DFT results

| Compound | Symmetry | System | expt. | Functional | Remark | Result |
|---|---|---|---|---|---|---|
| triclinic Ag4Hg3Sn2Se9 | P1 | - | - | r2SCAN+rVV10 | - | theoretical density 6.79 g/cm3; formation energy with respect to competing phases 28 meV atom⁻¹; atomization energy per atom 2.81 eV per atom |
| BeWH4CO4 | F-43m | - | - | r2SCAN+rVV10 | - | cell volume per atom 11 Å³/atom |
| hexagonal CsTi6Mo3C6O6 | P-62m | - | - | r2SCAN | - | net spin moment 0.0 μ_B/atom |
| tetragonal CaV2O4 | I41/amd | - | CaV2O4 (Pnma): volume 10.54 Å³/atom (diffraction) | HSE06 | - | cell volume per atom 12 Å³/atom |
| monoclinic Mg35Mn4GeO40 | C2/m | - | - | r2SCAN+U | - | calculated energy gap 3.4 eV |
| triclinic NiGaF7 | P-1 | - | - | r2SCAN+rVV10 | - | shear modulus of elasticity 31 GPa; Young's modulus E 75 GPa |
| orthorhombic Ba2PbO4 (barium orthoplumbate) | Cmce | - | - | HSE06 | - | formation enthalpy -2.0 eV per atom |
| Ca3Pt2 | P4/mbm | (310) surface | - | r2SCAN | - | vacuum work function 3.0 eV |
| Cu2MgSiSe3S | Cm | - | - | r2SCAN | - | shear modulus of elasticity 28 GPa; Young's modulus E 73 GPa |
| BaSc2O | P-4m2 | no spin | - | r2SCAN | - | formation enthalpy -1.5 eV per atom |
| tetragonal PbHf2GeO8 | I-42m | - | - | an optimally tuned hybrid with spin-orbit coupling | - | calculated energy gap 3.0 eV |
| Rb3Li2CuSb2 | R-3m | - | - | HSE06 | - | calculated lowest direct bandgap 2.09 eV; calculated band gap including spin-orbit coupling 1.49 eV |
| orthorhombic LaAcN2 | Pna21 | - | - | r2SCAN+rVV10 | - | net spin moment 0.0 μ_B/atom |
| monoclinic Ni13Fe2O16 | C2/m | - | - | HSE06 | - | cell volume per atom 9 Å³/atom |
| Sc2GaC | P63/mmc | - | - | r2SCAN | - | cell volume per atom 17 Å³/atom |
| hexagonal Ba3GaN3 | P63/m | - | - | r2SCAN+rVV10 | - | bulk modulus 51 GPa |
| Rb2PtTeO5 | P21/m | - | - | r2SCAN | - | weighted surface energy γ̄ (Wulff shape) 0.31 J m⁻²; Wulff area ratio A_{hkl}/A_total for the dominant form 47 %; Wulff shape flatness 2.32; energy of formation for a particle 5 nanometres in size -1.179 eV per atom |
| tetragonal Y2CO(001) surface | I41/amd | - | - | r2SCAN | - | specific surface energy 1.1 J m⁻² |
| rhombohedral Ba4Zn4Ge19 | R3 | - | - | r2SCAN | - | formation enthalpy -0.3 eV per atom |
| monoclinic VO2(OH) (metavanadic acid) | P21/c | (20-1) surface | - | r2SCAN+U+rVV10 | perhaps lowered by a distortion | specific surface energy 0.7 J m⁻² |
| tetragonal ordered Mg0.5Zn0.5SiAs2 | I-4 | - | - | r2SCAN+rVV10 | - | theoretical density 4.16 g/cm3; formation energy with respect to competing phases 13 meV atom⁻¹; atomization energy per atom 3.50 eV per atom |
| orthorhombic BiIn2O3F3 | P21212 | - | - | r2SCAN+rVV10 | - | calculated energy gap 2.5 eV |
| LiCuO2 | C2/m | - | - | r2SCAN+U+rVV10 | - | theoretical density 4.68 g/cm3; formation energy with respect to competing phases 21 meV atom⁻¹ |
| monoclinic Ta29AsN50 | Cm | - | - | r2SCAN | - | net spin moment 0.0 μ_B/atom |